Task: estimate the HISS result for a (001) thin film of Ga5Au2 (thickness: approx. 10 Å, indexing: ordered cell, substitution: Ag for outermost Au).
Answer: E_vac − E_F 4.33 eV

Task: estimate the MACE-MPA-0 (machine-learned potential) result for a (1 1 0)-oriented monoclinic Ti8N3O2 surface [#12] (slab thickness = 10.1 Å).
Answer: γ_surf 1.86 J/m2

Task: estimate the PBEsol result for Ga4SeS3Te2 [Cm].
Answer: compression modulus 27 GPa

Task: estimate the PBEsol result for a Fe substitutional on Co (Fe_Co) in rhombohedral Ga4CoRu2Sc [#166] (substitution level 1/4).
Answer: energy of substitution 0.45 eV

Task: estimate the r²SCAN+D3(BJ) result for monoclinic VMoS3Se [#6].
Answer: a 5.562 Å, unit-cell edge length b 3.202 Å, unit-cell edge length c 12.26 Å, density 4.898 g/cm3, mean nearest-neighbour distance 2.375 Å and conventional-cell β 90.62 °

Q: What does HSE06 give for the (0001) surface of TaZn3 [P63/mmc] (11.1 Å film) (remark: doubtful: it includes the strain energy of another functional's geometry)?
A: The γ_surf is 1.84 J/m2.

Task: estimate the r2SCAN result for P substituting for N (site 3 of 5) in Y2Sc3In3N8 [C2/m] (1 in 16).
Answer: energy of substitution 2.58 eV

Task: estimate the B1WC result for a neutral Te vacancy (site 1 of 4) in TiMo2Se2Te4 [P3m1] (36-atom cell).
Answer: theoretical widest band gap in the vicinity of the Fermi level 0.439 eV, theoretical energy gap between occupied and unoccupied states 0.439 eV, total spin magnetic moment of the cell 0.000 Bohr magnetons and maximum local spin moment 0.059 Bohr magnetons

Task: estimate the r²SCAN+D3(BJ)-ATM+SOC result for a (0 1 0)-oriented monoclinic ordered In0.5Al0.5P0.25Sb0.75 surface [#8] (slab thickness = 10.9 Å) (remark: doubtful: it includes the strain energy of another functional's geometry).
Answer: γ_surf 0.66 J/m2

Task: estimate the PBEsol result for tetragonal Al8Ni4Co3Mn [#139].
Answer: mean atomic volume 11.6 A^3/atom

Q: What does SOGGA11 give for a vanadium substitutional on Ta (3-fold site) in AlTa3C2 MAX phase (substitution level 1/24)?
A: The near-Fermi-level density of states (DOS, window half-width ≈ 0.4 eV) is 0.219 states/eV per atom.

Q: What does HLE17 give for cubic Co7Ti4Ge6 [#229]?
A: The near-Fermi-level density of states (DOS, window half-width ≈ 0.4 eV) is 0.869 states/eV per atom.

Task: estimate the HSE06 result for a (1 0 0)-oriented tetragonal MoKPO5Cl surface [#129] (slab thickness = 12.9 Å).
Answer: magnetization M 0.11 Bohr magnetons per atom

Q: What does r2SCAN give for a Cl substitutional on Se (Cl_Se) in tetragonal InLiSe2 [#141] (substitution level 1/16)?
A: The a is 5.592 Å, the unit-cell edge length c is 11.21 Å, the mean dopant–neighbour distance over the 6 closest atoms is 2.863 Å and the per-atom volume change ΔV/V_0 is -0.586 %.

Task: estimate the HSEsol result for rhombohedral La2SbSe [#166].
Answer: near-Fermi-level density of states (DOS, window half-width ≈ 0.2 eV) 0.351 states/eV per atom and average v_F 7.124 10⁵ m/s

Task: estimate the PBEsol result for Fe11Si [Cmmm].
Answer: ΔE_f -0.12 eV/atom

Q: What does HSE06+D3(BJ) give for monoclinic ordered HfSe1.5Te0.5 [#12]?
A: The near-Fermi-level density of states (DOS, window half-width ≈ 0.4 eV) is 0.095 states/eV per atom.

Task: estimate the rVV10 result for a (001) thin film of MgNaRbO2 (thickness: approx. 9 Å, indexing: ordered cell, substitution: Tl for outermost Rb).
Answer: CBM depth below vacuum 2.31 eV

Task: estimate the r2SCAN result for neutral antisite Bi on the Yb sublattice (Bi_Yb) in tetragonal Bi2YbO4Br [#123] (32-atom host supercell, chemical potentials taken from the elemental phases) (remark: doubtful: the result may have an error that comes from the set-up or the analysis).
Answer: formation energy 2.73 eV

Q: What does HSE06 give for neutral antisite Al on the Pt sublattice (Al_Pt) in monoclinic Al2PdPt2Zr3Mg [#8] (27-site supercell)?
A: The near-Fermi-level density of states (DOS, window half-width ≈ 0.4 eV) is 0.346 states/eV per atom.

Q: What does r2SCAN give for a (1 1 0)-oriented cubic RhMoZr2 surface [#225] (slab thickness = 9.2 Å)?
A: The E_vac − E_F is 4.16 eV.

Q: What does PBEsol give for a (1 0 0)-oriented tetragonal Ag2Au2La surface [#139] (slab thickness = 6.0 Å)?
A: The γ_surf is 1.15 J/m2.

When EuI2 (P21/c) is measured, the formation enthalpy is -574.6 kJ/mol (298 K, Knudsen effusion).
Q: What does MACE-MPA-0+D3(BJ) (machine-learned potential) give for SrI2-type EuI2?
A: The ΔE_f is -1.98 eV/atom.

Task: estimate the r²SCAN+rVV10 result for a (0 0 1)-oriented monoclinic Ti5O2 surface [#15] (slab thickness = 8.0 Å).
Answer: theoretical bandgap energy 0.00 eV